Simulation summary

Q: What does GGA-PBE give for In3AlGaN2Sb3 [Cm]?
A: The V/N is 23.9 Å3/atom.

Q: What does optB88-vdW give for a free-standing 2D crystal of gamma-InSe [R3m] (1 layer)?
A: The CBM depth below vacuum is 4.65 eV.
Experiment gives InSe (layered, R3m) an electron affinity of 4.45 eV (few layers).

Q: What does GGA-PBE give for an O2Si(010) slab [Pna2_1] (14.3 Å film)?
A: The valence band maximum below the vacuum level is 8.06 eV.
As measured, O2Si (amorphous) has an ionisation energy of 9.4 eV.

Q: What does LDA give for Cd2S3Zn [F222]?
A: The V/N is 22.0 Å3/atom.

Task: estimate the r²SCAN result for GeO4Si [P2].
Answer: mean high-frequency relative permittivity 2.637 and directionally averaged long-wavelength refractive index 1.624

Q: What does GGA-PBE give for Ag2AlGaO4 [P2/m] (remark: doubtful: it includes the strain energy of another functional's geometry)?
A: The mixing enthalpy with respect to R-3m AgGaO2 and R-3m AgAlO2 is 7.534 meV per atom.

Task: estimate the GGA-PBEsol result for Mo replacing Al (MoAl) in Al3Ir [P6_3/mmc] (1 in 36).
Answer: average DOS within approximately ±0.4 eV of the Fermi level 0.331 states/eV per atom

Q: What does r2SCAN+rVV10 give for a free-standing 2D crystal of CrI6Ti [R3] (2 layers)?
A: The maximum site-projected spin moment is 3.177 μB.

Task: estimate the PBE0@PBE result for a S2Sn(001) slab [Fd-3m] (7.9 Å film).
Answer: calculated bandgap 2.56 eV
In the lab, bulk S2Sn (CdI2 type, P-3m1) shows a band gap of 2.21 eV (indirect, optical absorption).

Q: What does rev-vdW-DF2 give for GeSb2Te4 [R3m]?
A: The cell parameter a is 4.276 Å, the unit-cell parameter c is 41.32 Å, the density is 6.292 g/cm³, the ⟨dNN⟩ is 2.985 Å and the average spacing between adjacent layers is 13.77 Å.
As measured, GeSb2Te4 (stable, layered, R-3m) has a density of 6.467 g/cm³ (calculated from lattice parameters).

Task: estimate the GGA-PBEsol result for MoO3SW [Amm2].
Answer: average DOS within approximately ±0.4 eV of the Fermi level 0.388 states/eV per atom

Q: What does GGA-PBE give for Zn replacing Ga (ZnGa) (site 2 of 4) in AlGa4In3P8 [Pm] (1 in 8)?
A: The substitution energy E_sub is 0.92 eV.

Task: estimate the PET-OMat-S (machine-learned potential) result for Al2Ga3InSb6 [P3m1].
Answer: isotropic shear modulus μ (Hill approximation) 24.44 GPa, Hill-averaged Young's modulus 61.50 GPa, stiffness matrix element C11 76.21 GPa, stiffness matrix element C12 28.69 GPa, stiffness matrix element C13 20.05 GPa and stiffness matrix element C33 91.40 GPa

Q: What does GGA-PBEsol give for neutral interstitial He (He_{i}) in GeO8Si3 [Cmmm] (24-atom cell, from the pure elements)?
A: The E_f is 2.89 eV.

Q: What does SCAN give for a free-standing 2D crystal of Hf2S8TiZr (remark: doubtful: it includes the strain energy of another functional's geometry)?
A: The E_f is -1.70 eV atom⁻¹.

Q: What does LDA give for Y2Sc3InN6 [Cm] (remark: doubtful: it includes the strain energy of another functional's geometry)?
A: The mixing enthalpy with respect to C2/m Sc5InN6 and C2/m Y5InN6 is 40.52 meV per atom.

Q: What does GGA-PBEsol give for Cs2O3Pb [Cmcm]?
A: The V/N is 22.0 Å3/atom.

Task: estimate the rev-vdW-DF2 result for an alpha-quartz GeO2(0001) slab (7.7 Å film).
Answer: surface formation energy 1.12 J m-2

Task: estimate the GGA-PBE result for a thin film exposing the (110) face of PdRh (about 8 Å thick ({100} on the underlying cubic axes)).
Answer: average DOS within approximately ±0.2 eV of the Fermi level 1.770 states/eV per atom

Task: estimate the r²SCAN result for CdZn5Se5Te [Cm].
Answer: cell parameter a 15.24 Å, lattice parameter b 4.104 Å and unit-cell parameter c 9.830 Å

Q: What does GGA-PBE give for Si substituting for In (site 1 of 3) in In3GaAlSb5 [Cm] (1 in 9)?
A: The cell parameter a is 15.09 Å, the lattice parameter b is 4.579 Å, the unit-cell parameter c is 11.15 Å, the doped-site bond distance d_avg, averaged over the 4 nearest neighbours is 2.673 Å and the atomic volume change ΔΩ/Ω0 is -1.036 %.

Q: What does GGA-PBE give for C3Si5Sn2 [Imm2]?
A: The calculated bandgap is 0.00 eV.

Q: What does r²SCAN give for Hg replacing Cu (HgCu) in CaCuP [P6_3/mmc] (1 in 8)?
A: The substitution energy E_sub is 1.64 eV.

Task: estimate the r²SCAN result for Sb replacing Si (SbSi) (site 1 of 2) in GeMg4N8Si2Sn [P1] (1 in 4).
Answer: total spin magnetic moment of the cell 0.999 μB and maximum site-projected spin moment 0.236 μB